At the r2SCAN level, HfTiSi4 [F222, no. 22] shows an enthalpy of formation of -0.5 eV per atom.
Experiment gives PtGa (P213) a formation enthalpy of -114.6 kJ/mol (298 K, direct synthesis calorimetry). At the PBE level, PtGa [P213, no. 198] shows an enthalpy of formation of -0.6 eV per atom.
At the PBE level, Nb5CN4 [I4/m] shows an enthalpy of formation of -0.9 eV per atom.
According to PET-OMAD-S (machine-learned potential), Zr2Sn3Se10 [C2/m, no. 12] (remark: doubtful: it includes the strain energy of another functional's geometry) has an enthalpy of formation of -0.7 eV per atom.
At the PBE level, SnSiO4 [P21, no. 4] shows an enthalpy of formation of -2.1 eV per atom.
According to PBEsol, MgZn3O4 [Amm2] has an enthalpy of formation of -1.8 eV per atom.
According to r2SCAN+rVV10, MgGe5O6 [Pmm2, no. 25] has an enthalpy of formation of -1.4 eV per atom.
At the rev-vdW-DF2 level, a sheet of Hf3SSe3Te2 [Cm, no. 8] (1 layer) shows an enthalpy of formation of -1.1 eV per atom.
According to LDA, AuCu2Sn3 [C2/m, no. 12] has an enthalpy of formation of 0.0 eV per atom.
At the PET-OMat-S (machine-learned potential) level, Cd2HgSeTe2 [P3m1] shows an enthalpy of formation of -0.4 eV per atom.
In experiments on AgSbTe2 (Fm-3m), the formation enthalpy is -44.5 kJ/mol, or -0.115 eV/atom (298 K, EMF). At the PBE level, silver antimony telluride (AgSbTe2) [R-3m, no. 166] shows an enthalpy of formation of -0.1 eV per atom.
According to PBE, orthorhombic cesium lead bromide [Pnma, no. 62] (remark: doubtful: it includes the strain energy of another functional's geometry) has an enthalpy of formation of -1.4 eV per atom.
According to MACE-MPA-0 (machine-learned potential), HfTiN2 [Pmmn, no. 59] has an enthalpy of formation of -1.8 eV per atom.
According to PBEsol, Cd3HgZnTe5 [P1, no. 1] has an enthalpy of formation of -0.3 eV per atom.
According to r2SCAN, Ga2AlAsSb2 [P3m1, no. 156] has an enthalpy of formation of -0.3 eV per atom.
According to PET-OMat-S (machine-learned potential), GeHf3Si2N8 [Pm, no. 6] has an enthalpy of formation of -1.1 eV per atom.
At the RPBE+D3 level, GaAlO3 [R3c, no. 161] shows an enthalpy of formation of -2.3 eV per atom.
At the SCAN level, Hf2TaNb2N5 [Imm2] (remark: doubtful: it includes the strain energy of another functional's geometry) shows an enthalpy of formation of -1.4 eV per atom.
At the PBEsol level, PbSnSSe [R3m, no. 160] shows an enthalpy of formation of -0.5 eV per atom.
At the PBEsol level, CoFe [Cmmm, no. 65] shows an enthalpy of formation of 0.0 eV per atom.
At the PET-OMAD-S (machine-learned potential) level, a sheet of ZrSnTi2Se8 shows an enthalpy of formation of -0.9 eV per atom.
At the rev-vdW-DF2 level, W3Ge2Si4 [Fmm2, no. 42] (remark: doubtful: it includes the strain energy of another functional's geometry) shows an enthalpy of formation of -0.2 eV per atom.
At the PBE level, TaNbAsP [Pc, no. 7] shows an enthalpy of formation of -0.8 eV per atom.
At the PBE level, GaAl4As5 [R3m, no. 160] shows an enthalpy of formation of -0.5 eV per atom.